Computed values

| crystal | symmetry | theory | volume [A^3/atom] | lab value |
|---|---|---|---|---|
| rhombohedral Pb$_{3}$GeS$_{4}$ | R-3m | PET-MAD-S 1.6 (machine-learned potential) | 25 | - |
| BaCu | R-3m | SevenNet-l3i5 (machine-learned potential) | 36 | - |
| monoclinic SrGe | P2$_{1}$/m | PBEsol | 28 | SrGe (Cmcm): volume 28.46 Å³/atom (diffraction) |
| MgHgSe2 | P21/m | r²SCAN | 25 | - |